Compound	Symmetry	System	Theory	Calculated band gap [eV]	expt.
tetragonal Ga2AgLiS4	I-42m	+2.4% biaxial strain in the (001) plane, other dimensions held	GGA-PBE	1.33	-
rhombohedral NbLi2AsO6	R3	-	GW (G0W0 from PBE)	4.77	-
ferroelectric NbLiO3	-	-	PBE0@PBE	6.15	band gap 4.0 eV (approximate value)
trigonal Ge7Si5	P3m1	+1.5% biaxial strain in the (10-10) plane	r²SCAN	0.16	-
SbGa3N2AsP	Cm	-	HSE	0.00	-
tetragonal InCuTe2	I-42d	-	GGA-PBE	0.26	band gap 1.0 eV
orthorhombic ordered Hf0.25Ti0.75O2	Cmmm	on the lattice of GeTi3O8	r²SCAN0	4.79	-
tetragonal FeCdF4	P4/mmm	-	r²SCAN	0.00	-
tetragonal ordered Sr0.5Ca0.5Te	P4/mmm	-	HSE06@PBE	2.50	-
NaNbO3	R3m	+1.6% uniaxial strain along [0001]	GGA-PBEsol	2.50	unstrained NaNbO3 (perovskite, Pbcm): band gap 3.3 eV
O3-NaCoO2	R-3m	-4.5% uniaxial strain along [0001]	GGA-PBE	1.04	-
PdBr2	-	ultrathin sheet, on the lattice of NiBr2	r²SCAN	0.00	-
orthorhombic ordered HfSn0.5Ge0.5O4	Cmm2	-	HSE	4.29	-
tetragonal SnHf3O8	P-4m2	-	HSE	4.09	-
pyrite-type MgTe2	-	+3% biaxial strain in the (111) plane, other dimensions held	GGA-PBEsol	1.13	-
tetragonal Ru2HfSc	P4/mmm	-	GGA-PBE	0.00	-